Computed values

Ba4O(O2)3 [P4mm, No. 99] by PBE0 → average volume per atom 17.8 Å3/atom
4H-SiC [P63mc] by r²SCAN+rVV10 → average volume per atom 10.3 Å3/atom [expt.: SiC (R3m): volume 10.33 Å³/atom (diffraction)]
FeSbS [P21/c] by r²SCAN+rVV10 → average volume per atom 16.3 Å3/atom [expt.: volume 16.59 Å³/atom (diffraction)]
KCaY(PO4)2 [P6_4, No. 172] by r²SCAN → average volume per atom 13.4 Å3/atom
eta-Ta2N3 by r²SCAN → average volume per atom 9.9 Å3/atom
MgZr4O9 [C2/m] by r²SCAN → average volume per atom 11.8 Å3/atom
hafnium zirconium iron silicide HfZrFe4Si2 [P4/mmm, No. 123] by r²SCAN → average volume per atom 12.7 Å3/atom
thorium tantalum nitride ThTaN3 [Pnma, No. 62] by r²SCAN → average volume per atom 13.1 Å3/atom
spinel MgSc2Se4 [Fd-3m, No. 227] by r²SCAN → average volume per atom 24.9 Å3/atom
calcium nickel antimonide CaNiSb [P-6m2, No. 187], spin polarization neglected by r²SCAN → average volume per atom 22.8 Å3/atom
barium neodymium telluride BaNd5Te8 [I-4, No. 82] by r²SCAN+rVV10 → average volume per atom 31.9 Å3/atom
intermetallic Y3Th [Pnma, No. 62] by r²SCAN → average volume per atom 33.0 Å3/atom
Zr5W2Ge2C6 [P6_3/mmc, No. 194] by r²SCAN → average volume per atom 13.7 Å3/atom
cadmium indium tin phosphide CdIn2SnP4 [I-42m, No. 121] by r²SCAN+rVV10 → average volume per atom 25.4 Å3/atom
La3Pd3Sn2 [Cmcm] by r²SCAN → average volume per atom 25.1 Å3/atom
In2Mo5O10 [P-1] by r²SCAN → average volume per atom 14.3 Å3/atom
ordered GeTe0.5Se0.5 [R3m, No. 160] by r²SCAN → average volume per atom 27.4 Å3/atom
orthorhombic Cu3AsS4 by HSE → average volume per atom 18.5 Å3/atom [expt.: volume 18.27 Å³/atom (diffraction)]
thallium scandium oxide Tl3Sc5O12 [R-3, No. 148] by r²SCAN → average volume per atom 13.0 Å3/atom
intermetallic Ni2Pt [Amm2, No. 38] by r²SCAN → average volume per atom 12.3 Å3/atom
LuPtSn [P-62m] by GGA-PBEsol → average volume per atom 20.4 Å3/atom
KBa7Sb3Te3 [R3, No. 146] by r²SCAN+rVV10 → average volume per atom 40.5 Å3/atom
sodium scandium ruthenium iodide NaSc6RuI12 [R3, No. 146] by r²SCAN+rVV10 → average volume per atom 35.7 Å3/atom
potassium gallium sulfide K7Ga9S16 [P1, No. 1] by r²SCAN+rVV10 → average volume per atom 24.4 Å3/atom
BiAsO3 [P2_1/c, No. 14] by r²SCAN → average volume per atom 15.6 Å3/atom
PbTaSbO6 [P312, No. 149] by r²SCAN → average volume per atom 14.7 Å3/atom
lithium strontium iridium oxide LiSr2IrO6 [P1, No. 1] by r²SCAN → average volume per atom 14.2 Å3/atom
La3O3(O2)2 [Cm, No. 8] by r²SCAN → average volume per atom 16.1 Å3/atom
barium beryllium hydride BaBeH4 [Pnma, No. 62] by r²SCAN → average volume per atom 12.5 Å3/atom
Sc5Ti4N6 [P-1] by r²SCAN → average volume per atom 12.8 Å3/atom
cesium hafnium nitride CsHf6N8 [P-3m1, No. 164] by r²SCAN+rVV10 → average volume per atom 15.2 Å3/atom
platinum aluminum germanide Pt4AlGe3 [Pm, No. 6] by r²SCAN → average volume per atom 16.1 Å3/atom